hybrid DFT (HSE06) predicts that a (11-20)-oriented ordered Ba0.5Ca0.5As surface [P-6m2] (9.5-Å-thick slab) has an electron affinity (EA) of 2.5 eV.
DFT-LDA gives a (100)-oriented ordered AlP0.5As0.5 surface [Pmn21] (9.8-Å-thick slab) an electron affinity (EA) of 4.1 eV.
HISS+SOC gives a two-dimensional crystal of BiFS [Pnma] (1L) an electron affinity (EA) of 4.4 eV.
DFT (r2SCAN) predicts that neutral Sn on the S site (Sn_S) (3-fold site) in a sheet of tin sesquisulfide (30-atom host supercell) (remark: doubtful) has an electron affinity (EA) of 5.2 eV.
HISS predicts that the (11-20) surface of KMg2Cd2As3 [R-3m] (4.4 Å film) has an electron affinity (EA) of 2.7 eV.
HISS predicts that the (010) surface of In2AlNP2 [Imm2] (3.9 Å film) has an electron affinity (EA) of 3.5 eV.
DFT (r2SCAN) predicts that a (110)-oriented tin(II) selenide surface [I4/mmm] (9.1-Å-thick slab) has an electron affinity (EA) of 4.1 eV. In experiments on SnSe (orthorhombic (GeS-type, Pnma)), the electron affinity is 4.03 eV ((100) face, photoemission plus optical absorption).
DFT (PBEsol) gives a (11-20)-oriented BaLaNO surface [R3m] (11.3-Å-thick slab) an electron affinity (EA) of 1.2 eV.
optB88-vdW predicts that a (10-11)-oriented F6Mn2Sr surface [P-31m] (7.0-Å-thick slab) has an electron affinity (EA) of 2.3 eV.
DFT (PBEsol) gives a thin film exposing the (010) face of titanium orthosilicate (~9 Å thick, indexed on the ordered crystal's axes, outermost O replaced by S) an electron affinity (EA) of 5.9 eV.
TASK predicts that the (100) surface of SrCl4 [P-1] (5.1 Å film) has an electron affinity (EA) of 4.8 eV.
hybrid DFT (HSE06) predicts that the (001) surface of NaHF2 [Pnnm] (8.6 Å film) has an electron affinity (EA) of 1.0 eV.
DFT (r2SCAN) predicts that a (010)-oriented AuNaSe2 surface [P21/c] (16.7-Å-thick slab) has an electron affinity (EA) of 4.7 eV.
HSEsol gives the (100) surface of MgCdZn2O4 [I-4m2] (4.4 Å film) an electron affinity (EA) of 3.4 eV.
hybrid DFT (HSE06) predicts that a (010)-oriented Ag2Cr2S6Si surface [C2/m] (5.1-Å-thick slab) (remark: not the ground state) has an electron affinity (EA) of 4.9 eV.
DFT (PBEsol) gives a (100)-oriented ordered In0.2Ga0.4Al0.4P surface [I-4m2] (3.9-Å-thick slab) an electron affinity (EA) of 3.8 eV.